1. TaK$_{3}$O$_{4}$ (Pnma): r2SCAN bulk modulus B$_{0}$ 35 GPa
2. Sn$_{7}$Mg$_{2}$Te$_{10}$ (P4/mmm), (100) facet: r2SCAN+rVV10 surface energy σ 0.34 J/m^2
3. SnZrBa$_{2}$O$_{6}$ (P4/mmm): HSE06 net magnetic moment μ 0.00 μB per atom
4. W$_{2}$TaC$_{3}$ (P6$_{3}$/mmc), O as a dilute alloying solute: r2SCAN solution energy of O on the C site -1.27 eV, E$_{sol}$(O_C) at the solubility limit 2.65 eV, volume change per O atom substituting for C 2.0 Å^3
5. BeAgNaSiS$_{4}$ (I$\bar{4}$): PBE0 V/N 19.6 A^3/atom
6. epsilon-Fe2N-type W$_{2}$C, (11$\bar{2}$1) facet, slab: large: r2SCAN *H$_{2}$O adsorption energy ΔE from r2SCAN -1.04 eV, *NH$_{3}$ adsorption energy ΔE from r2SCAN -1.46 eV, ΔE$_{ad}$(H$_{2}$O) − ΔE$_{ad}$(NH$_{3}$) from DFT with r²SCAN 0.42 eV
7. Sc$_{2}$CS (R$\bar{3}$m), (10$\bar{1}$4) facet: r2SCAN E$_{vac}$ − E$_{F}$ 4.03 eV
8. Bi$_{3}$Y$_{4}$S (R$\bar{3}$m): r2SCAN+rVV10 bulk modulus B$_{0}$ 67 GPa
9. Al$_{2}$YGe$_{2}$ (P$\bar{3}$m1), (0001) facet: r2SCAN surface energy σ 0.81 J/m^2
10. Nb$_{3}$ScS$_{6}$ (P6$_{3}$22): r2SCAN E$_{f}$ -1.61 eV atom⁻¹
11. V$_{2}$HgO$_{6}$ (P$\bar{1}$): r2SCAN+rVV10 energy above the convex hull of competing phases 29 meV atom⁻¹
12. CuBaSF (P4/nmm): an optimally tuned hybrid (PBE-based, with a spin-orbit correction) calculated band gap indirectness (E$_{dir}$ − E$_{g}$) from the optimally tuned hybrid 0.00 eV
13. tetragonal CsGaGe4Se10 (I-4): r2SCAN+rVV10 bulk modulus B$_{0}$ 14 GPa
14. AgNiLu (Cmcm): r2SCAN V/N 18.0 A^3/atom
15. TaCsS$_{2}$ (P6$_{3}$/mmc): r2SCAN+rVV10 calculated energy gap 0.00 eV
16. LaIn2GaN4 (I-42m): r2SCAN calculated energy gap 0.91 eV
17. Zr$_{16}$Ca$_{3}$SrC$_{12}$N$_{8}$ (R$\bar{3}$m), (0001) facet: r2SCAN (remark: on (0001), with the saddle 0.77 eV below the gas) r2SCAN activation energy for NH$_{3}$ dissociation from the gas phase 0.00 eV
18. CoNi$_{7}$NSe$_{15}$ (Cm): r2SCAN crystallographic density D$_{x}$ 6.49 g/cm³, energy above the convex hull of competing phases 124 meV atom⁻¹, crystal binding energy relative to isolated atoms 3.53 eV atom⁻¹, density of states at the Fermi energy 0.14 per eV per atom
19. Tc$_{2}$Mo$_{2}$Ti$_{3}$ (R$\bar{3}$m), (10$\bar{1}$7) facet: r2SCAN surface energy σ 2.72 J/m^2
20. Ta$_{3}$BiY$_{12}$O$_{28}$ (P2), (101) facet: r2SCAN surface energy σ 0.99 J/m^2
21. Sn$_{3}$Mg$_{2}$O$_{8}$ (P6$_{3}$mc): r2SCAN E$_{ST}$(h⁺) 0.87 eV, STH level depth 2.03 eV
22. Ni$_{2}$AgO$_{4}$ (P2/m), (111) facet: r2SCAN surface energy σ 0.78 J/m^2
23. ZrLu$_{4}$CaN$_{6}$ (C2/m): r2SCAN V/N 13.3 A^3/atom
24. PdAs$_{2}$ (Pnnm): r2SCAN+rVV10 V/N 18.6 A^3/atom [observed: PdAs2 (Pa-3): volume = 17.87 Å³/atom (diffraction)]